| formula | space group | system | method | remark | result | expt. |
|---|---|---|---|---|---|---|
| Li2ZnNb2O7 | I4/mmm | - | r²SCAN+rVV10 | - | volume 11.3 Å³/atom | - |
| tantalum pentoxide (Ta2O5) | #139 | - | DFT (PBE) | - | energy relative to the Pmmn structure 110.1 meV/atom | - |
| Ta2NbSi6 | #21 | -1.5% (001) biaxial strain | DFT (r2SCAN) | - | longest distance from Ta to its first shell of neighbours 2.785 Å; strain normal to the (001) plane 0.531 % | - |
| Na3OCl | Pm-3m | +2% biaxial strain in the (001) plane | MACE-MPA-0+D3(BJ) (machine-learned potential) | - | volume 18.8 Å³/atom | unstrained Na3OCl (Pm-3m): volume = 18.18 Å³/atom (diffraction) |
| ordered Hf0.5Ti0.5Se2 | #7 | - | DFT (PBEsol) | - | lowest optical phonon at the zone centre (negative if imaginary) 61.98 cm⁻¹ | - |
| Ge7Si | Cmm2 | +1% biaxial strain in the (001) plane | DFT (PBEsol) | - | volume 22.9 Å³/atom | - |
| CeNi4Cd | #216 | -1.5% uniaxial deformation along [001] | PET-OMat-S (machine-learned potential) | - | volume 14.7 Å³/atom | unstrained CeNi4Cd (F-43m): volume = 14.72 Å³/atom (diffraction) |
| CaPb3Se2S2 | #123 | - | HSEsol | - | calculated band gap 0.44 eV | - |
| Hg2AsF | #160 | P = 2 GPa | DFT (PBE) | - | density of states within about 0.2 eV of the Fermi level 0.221 states/eV per atom; mean Fermi velocity 5.095 10⁵ m/s | - |
| GaB3N2P2 | #25 | - | PET-OMAD-S+D3(BJ) (machine-learned potential) | - | volume 12.7 Å³/atom | - |
| ZrSnS4 | - | free-standing 2D crystal, in the TiSnS4 lattice | optB88-vdW | doubtful: the gap is so narrow that the bands may be crossed or inverted | calculated smallest direct gap 0.921 eV | - |
| InGaSb2 | P3m1 | -1.5% uniaxial strain along [0001] | DFT (PBEsol) | - | lattice constant a 4.467 Å; lattice constant c 7.244 Å; density 5.678 g/cm³; mean distance to the nearest neighbour 2.687 Å; shortest distance from Sb to its first shell of neighbours 2.639 Å; longest distance from Sb to its first shell of neighbours 2.801 Å | - |
| Fe2CoMn2 | #107 | - | DFT (PBEsol) | - | volume 10.9 Å³/atom | - |
| V7SnO12 | P1 | - | PBE+U | - | energy of formation -2.32 eV/atom | - |
| IrCu | P-6m2 | - | DFT (PBEsol) | - | energy of formation 0.14 eV/atom | - |
| TiVW2N2 | #21 | - | MS2 | doubtful: it includes the strain energy of another functional's geometry | energy of formation -0.66 eV/atom | - |